Crystal; Space group; System; lab value; Method; Remark; Result
InS; No. 194; -; InS (Pnnm): volume = 23.29 Å³/atom (diffraction); PBE+D3(BJ); -; mean atomic volume 26 A^3/atom
SiSn; No. 119; -; -; r²SCAN+rVV10; -; "electronic DOS in a window of about ±0.2 eV centered on the Fermi energy 0.384 states/eV per atom; mean Fermi speed 12.83 10⁵ m/s"
K2CuPCl6; No. 225; -; -; SevenNet-l3i5 (machine-learned potential); -; "modulus of rigidity (Hill average) 4.72 GPa; Young's modulus E in the Hill approximation 13.49 GPa; elastic modulus C11 31.62 GPa; elastic modulus C12 31.13 GPa; elastic modulus C44 14.57 GPa; VRH Poisson's ratio 0.428"
Cu2InAlO4; No. 12; -; -; PBE; -; enthalpy of formation -1.5 eV atom⁻¹
MgHgSe2; No. 156; -2.25% strain along the [1-100] axis, no transverse cell relaxation; -; PBEsol; -; "mean nearest-neighbor separation 2.579 Å; smallest first-neighbour distance of selenium 2.557 Å; longest Se bond length in the first coordination shell 2.640 Å"
CaCdAsI; No. 25; -; -; PBEsol; -; electron effective mass m* 0.21 m_0
Rb2Se3; No. 36; -2.25% uniaxial strain parallel to [010]; -; vdW-DF-C09; doubtful; harmonic mean of the directional hole effective masses 1.108 m_0
BAs; -; sheet; -; PBEsol; -; calculated lowest direct band-gap energy E_dir 0.742 eV
Ag2PdSnO4; I-4m2; -; -; AM05; -; mean atomic volume 13 A^3/atom
Co2NiFe; I4/mmm; -; -; PET-OMat-S (machine-learned potential); -; enthalpy of formation 0.0 eV atom⁻¹
WS2; -; two-dimensional structure, biaxial in-plane strain ε = -1.5%; -; PBE; -; minimum optical phonon frequency ω_min at the Γ point (imaginary modes negative) 293.5 cm-1
rhombohedral BaTiO3; -; -0.8% equibiaxial strain in (10-10); unstrained BaTiO3 (phase not stated): electron mass = 10 m_e (smallest effective mass, slightly oxygen-deficient); WC; -; electron effective mass m* 0.68 m_0
AgAlSSe; No. 160; -; -; revPBE+D3(BJ); doubtful; "modulus of rigidity (Hill average) 7.81 GPa; Young's modulus E in the Hill approximation 22.42 GPa; elastic modulus C11 68.43 GPa; elastic modulus C12 50.04 GPa; elastic modulus C13 52.04 GPa; elastic modulus C33 87.73 GPa"
FeNiBP; No. 6; at 6 GPa; -; PBEsol; -; electronic DOS in a window of about ±0.2 eV centered on the Fermi energy 0.558 states/eV per atom
FeSeO4; No. 63; -; -; r2SCAN; -; maximum site-projected spin moment 3.670 Bohr magnetons
AlMoN2; No. 164; keeping the VMoN2 lattice; -; PBEsol; -; "electronic DOS in a window of about ±0.2 eV centered on the Fermi energy 0.270 states/eV per atom; mean Fermi speed 6.163 10⁵ m/s"
n = 2 Ruddlesden–Popper Sr3Ti2O7; -; +2% equibiaxial strain in (001); -; PET-OMAD-S (machine-learned potential); -; "strain energy per atom 8.875 meV atom⁻¹; average in-plane stress (σxx + σyy)/2 (tensile > 0) 5.335 GPa"
Ge2SiN4; No. 11; -; -; LDA; -; mean atomic volume 12 A^3/atom
cubic SrNbO3; -; -; SrNbO3 (Pnma): volume = 13.07 Å³/atom (diffraction); optB88-vdW; -; mean atomic volume 13 A^3/atom
GeF2; No. 19; -; volume = 16.73 Å³/atom (diffraction); PBEsol; -; mean atomic volume 16 A^3/atom
CsAu3Se2; P-3m1; -; -; MACE-MPA-0 (machine-learned potential); -; "modulus of rigidity (Hill average) 3.06 GPa; Young's modulus E in the Hill approximation 8.05 GPa; elastic modulus C11 15.44 GPa; elastic modulus C12 8.30 GPa; elastic modulus C13 5.77 GPa; elastic modulus C33 5.91 GPa"
Y2Co2O3S3; No. 115; -; -; PBEsol; -; "D_calc 5.019 g/cm^3; mean nearest-neighbor separation 2.123 Å; a-axis lattice constant 3.604 Å; lattice parameter c 11.21 Å; mean bond length between the Co site and its 5 nearest neighbours 2.010 Å"
LiZnNbO4; No. 91; -; -; PBE0@PBE; -; calculated lowest direct band-gap energy E_dir 5.789 eV
FeNiTi2O6; No. 146; -; -; r2SCAN; -; maximum site-projected spin moment 3.680 Bohr magnetons
Tl2TeO3; C2/m; -; -; PBEsol; -; calculated lowest direct band-gap energy E_dir 2.317 eV
Tl6GaSb; No. 187; -; -; LDA+SOC; -; calculated band gap 0.0 eV
CoAg2Cu; No. 160; -; -; PBEsol; -; "electronic DOS in a window of about ±0.2 eV centered on the Fermi energy 0.791 states/eV per atom; mean Fermi speed 3.933 10⁵ m/s; spin polarization near EF -62.56 %; maximum site-projected spin moment 1.845 Bohr magnetons"
ZnAg3; No. 65; -; -; PBE; -; "mean Fermi speed 10.49 10⁵ m/s; modulus of rigidity (Hill average) 27.13 GPa; Young's modulus E in the Hill approximation 74.00 GPa; VRH Poisson's ratio 0.364; polycrystalline longitudinal sound velocity 3.667 km s⁻¹; polycrystalline shear wave velocity 1.696 km s⁻¹"
GaYP2; No. 156; -; -; PBE; without LO-TO splitting; maximum zone-center phonon frequency (no LO-TO splitting) 330 cm-1
Lu3InN4; No. 139; -; -; PBEsol; -; harmonic mean of the directional hole effective masses 0.287 m_0
ThGe2; I41/amd; -1.5% biaxial strain in the (001) plane; -; SevenNet-0 (machine-learned potential); -; mean atomic volume 23 A^3/atom
CoFeN2; No. 115; -; -; PBEsol; -; "D_calc 6.442 g/cm^3; mean nearest-neighbor separation 1.807 Å; a-axis lattice constant 2.957 Å; lattice parameter c 4.209 Å; mean bond length between the Co site and its 4 nearest neighbours 1.830 Å"